crystal, symmetry, case, functional, remark, result, experimental value
KLi2AlF6, P312, -, r2SCAN meta-GGA, -, net spin moment 0.00 Bohr magnetons per atom, -
monoclinic BaB2F8, C2/m, -, HSE06 hybrid DFT, -, calculated electronic band gap 10.76 eV, -
tetragonal CrBaS2, P4/nmm, -, r2SCAN meta-GGA, -, ρ 4.32 g/cc; energy relative to competing phases 14 meV/atom; cohesive energy 4.52 eV/atom; DOS(E_F) 0.09 per eV per atom, -
PtGa2MoO6, Cmmm, -, r2SCAN meta-GGA, -, cell volume per atom 10.5 Å^3/atom, -
K2AgF4, Cmce, -, GGA-PBE, -, ΔH_f -2.08 eV/atom, -
monoclinic CuMnO5P, C2/c, -, r²SCANh, -, calculated E_g (direct) 1.56 eV; ρ 4.41 g/cc, -
(H3O)2Sr(SO4)2, C2, -, r²SCAN+rVV10, -, net spin moment 0.00 Bohr magnetons per atom, -
orthorhombic YLiO2, Pnma, -, GGA-PBEsol, -, net spin moment 0.00 Bohr magnetons per atom, -
tetragonal FeCs3Cl2F4, P4/mmm, -, r²SCAN+U+rVV10, -, cell volume per atom 23.1 Å^3/atom, -
monoclinic ErO2H, P21/m, -, r2SCAN meta-GGA, -, ρ 7.85 g/cc; energy relative to competing phases -27 meV/atom, -
orthorhombic MnReSi, Pnma, -, r2SCAN meta-GGA, -, cell volume per atom 12.9 Å^3/atom, -
tetragonal AlIrSi, P4/nmm, -, r2SCAN meta-GGA, -, net spin moment 0.00 Bohr magnetons per atom, -
CsRb2Bi, Fm-3m, -, HSE06 hybrid DFT, -, net spin moment 0.00 Bohr magnetons per atom, -
LiMnAs, Pnma, -, r²SCAN+rVV10, -, cell volume per atom 16.9 Å^3/atom, LiMnAs (P4/nmm): volume = 18.72 Å³/atom (diffraction)
tetragonal CdPt2La2, P4/mbm, -, r2SCAN meta-GGA, -, net spin moment 0.00 Bohr magnetons per atom, -
orthorhombic PdSeS, P212121, -, HSE06 hybrid DFT, -, calculated electronic band gap 0.62 eV, PdSeS (PdS2 type): band gap = 0.65 eV
triclinic Al2Si3O8F2, P1, -, r2SCAN meta-GGA, -, net spin moment 0.00 Bohr magnetons per atom, -
hexagonal ReMo2W2C5, P-6m2, -, GGA-PBE, -, net spin moment 0.00 Bohr magnetons per atom, -
cubic Al2Tm, Fd-3m, -, GGA-PBE, 4f moments left out, net spin moment 0.00 Bohr magnetons per atom, saturation moment per atom = 1.56 μB (C15)
rhombohedral Ga2NiCo4Fe3, R3m, -, GGA-PBEsol, -, ΔH_f -0.16 eV/atom, -
K2Mn2FeS4, C222, -, GGA-PBE, -, net spin moment 0.00 Bohr magnetons per atom, -
orthorhombic MnO, Cmc21, -, r²SCAN+U, -, net spin moment 0.00 Bohr magnetons per atom, -
monoclinic Pt3PdEu4, Pm, -, r2SCAN meta-GGA, -, ΔH_f -0.95 eV/atom, -
Ag3Hg2, R-3m, no spin, r2SCAN meta-GGA, -, ρ 12.08 g/cc; cohesive energy 1.86 eV/atom; DOS(E_F) 0.265 per eV per atom, "Ag3Hg2 (paraschachnerite, Cmcm): density = 12.98 g/cm³"
tetragonal CrTl2Cl4, I4/mmm, -, HSE06 hybrid DFT, -, calculated E_g (direct) 1.87 eV, -
tetragonal CoMnY2C2, P42/mnm, -, r2SCAN meta-GGA, -, calculated electronic band gap 0.00 eV, -
orthorhombic Pb3Cl5F, Imm2, -, HSE06 hybrid DFT, -, calculated E_g (direct) 4.52 eV; ρ 5.31 g/cc; energy relative to competing phases 38 meV/atom, -
tetragonal BeSc2S4O16, P-4, -, r2SCAN meta-GGA, -, ρ 2.39 g/cc; energy relative to competing phases 17 meV/atom; cohesive energy 5.17 eV/atom, -
hexagonal AlPdTi, P-62m, -, r2SCAN meta-GGA, -, largest atomic magnetic moment 0.57 Bohr magnetons; saturation magnetic polarisation J_s 0.05 T; absolute DOS spin polarization at E_F 38 %; energy by which FM order is favored over the best competing order -8.8 meV per magnetic atom, -
monoclinic PdRb2I5, C2/m, -, HSE06 hybrid DFT, -, calculated electronic band gap 0.61 eV, -
CoS2, Pnnm, -, r2SCAN meta-GGA, -, ρ 4.73 g/cc; cohesive energy 4.00 eV/atom; DOS(E_F) 0.326 per eV per atom, "CoS2 (cattierite, Pa-3): density = 4.82 g/cm³ (from X-ray cell)"
Fe5Co8Ga3, Pm-3m, -, r2SCAN meta-GGA, -, cell volume per atom 11.4 Å^3/atom, -